{"formula": "digallium pentatelluride", "sg": "I4/m", "case": "[001], [110] shear strain component = +1.2%", "xc": "r2SCAN", "static dielectric constant": 22}
{"formula": "Zn4SSe2Te", "sg": "P-4m2", "xc": "PET-OMat-S (machine-learned potential)", "bulk modulus [GPa]": 54}
{"formula": "VFe2ScN", "sg": "P4/mmm", "xc": "HSE06", "magnetic moment [μB/atom]": 0.3}
{"formula": "ScInN2", "sg": "R-3m", "xc": "LDA", "electron effective mass [m_e]": 0.70}
{"formula": "Nb5Fe", "sg": "P4/mmm", "case": "biaxial ε_∥ = +0.8%, (001) plane", "xc": "MACE-MPA-0 (machine-learned potential)", "volume [Å³/atom]": 17}
{"formula": "CaLaAgSeTe2", "sg": "Cmcm", "xc": "HSE06", "computed smallest direct gap [eV]": 1.752}
{"formula": "Li2Al2SeTe3", "sg": "C2", "xc": "HSE06", "density [g/cm³]": 3.906, "mean distance to the nearest neighbour [Å]": 2.532, "lattice constant a [Å]": 12.98, "lattice constant b [Å]": 6.295, "lattice constant c [Å]": 6.198, "β of the conventional cell [°]": 117.2}
{"formula": "Ti4RhAu7", "sg": "C2/m", "xc": "PBEsol+SOC", "computed band gap [eV]": 0.0}
{"formula": "Sr3Au2Mg2P4", "sg": "P-3m1", "xc": "PBEsol", "elastic constant C44 [GPa]": 39.66, "Poisson's ratio (Hill average)": 0.234, "longitudinal speed of sound in a polycrystal [km/s]": 4.700, "transverse speed of sound in a polycrystal [km/s]": 2.769, "elastic Debye temperature [K]": 323.2}
{"formula": "TiWIrAl3", "sg": "Amm2", "xc": "SevenNet-0 (machine-learned potential)", "shear modulus (Hill average) [GPa]": 26.77, "Young's modulus (Hill average) [GPa]": 75.68, "Poisson's ratio (Hill average)": 0.414, "longitudinal speed of sound in a polycrystal [km/s]": 4.460, "transverse speed of sound in a polycrystal [km/s]": 1.710, "elastic Debye temperature [K]": 232.8}
{"formula": "ZnIn3SbTe4", "sg": "P1", "xc": "HSE06", "density [g/cm³]": 5.514, "mean distance to the nearest neighbour [Å]": 2.736, "lattice constant a [Å]": 6.308, "lattice constant b [Å]": 7.709, "lattice constant c [Å]": 7.734, "mean distance from the Sb site to its 4 nearest neighbours [Å]": 2.769}
{"formula": "InGa3As2Sb2", "sg": "Amm2", "xc": "r²SCAN+D4", "volume [Å³/atom]": 27}
{"formula": "Ni3PdIn4", "sg": "Im-3m", "xc": "r²SCAN+rVV10", "formation energy [eV/atom]": -0.2}
{"formula": "tellurium", "sg": "R-3", "experiment": "Te (P3221): band gap 0.33 eV", "xc": "CAM-B3LYP", "computed smallest direct gap [eV]": 3.539}
{"formula": "zinc-blende cadmium monosulfide", "sg": "F-43m", "experiment": "volume 24.81 Å³/atom (diffraction)", "xc": "PBEsol+D3(BJ)", "volume [Å³/atom]": 24}
{"formula": "Ta4Nb7Mo", "sg": "I4/mmm", "xc": "BEEF-vdW", "density of states within about 0.4 eV of the Fermi level [states/eV per atom]": 1.321}
{"formula": "LaNi2PN", "sg": "Cmcm", "xc": "SevenNet-l3i5 (machine-learned potential)", "formation energy [eV/atom]": -0.9}
{"formula": "CsNaCdS2", "sg": "I-4m2", "xc": "SevenNet-0 (machine-learned potential)", "formation energy [eV/atom]": -1.0}
{"formula": "NiRu3", "sg": "C2/m", "xc": "PBEsol", "formation energy [eV/atom]": 0.1}
{"formula": "TiRh5", "sg": "Cmmm", "xc": "WC", "density of states within about 0.2 eV of the Fermi level [states/eV per atom]": 1.093}
{"formula": "mercuric silicofluoride", "sg": "R-3", "xc": "PBEsol", "computed band gap [eV]": 3.0}
{"formula": "Cs2HgClBr3", "sg": "Immm", "case": "-1% biaxial strain in the (100) plane", "xc": "LDA", "energy relative to the unstrained cell [meV/atom]": 1.076, "mean in-plane stress, positive in tension [GPa]": -0.495}
{"formula": "Pt2AgAu", "sg": "P2/m", "case": "+2% biaxial strain in the (001) plane, other dimensions held", "xc": "r2SCAN", "remark": "without LO-TO splitting", "highest zone-center phonon [cm-1]": 174}
{"formula": "Li2LaYSe4", "sg": "P2/m", "xc": "PBEsol", "lowest optical phonon at the zone centre (negative if imaginary) [cm⁻¹]": 48.93, "mean electronic relative permittivity": 7.120, "long-wavelength refractive index (mean over directions)": 2.668}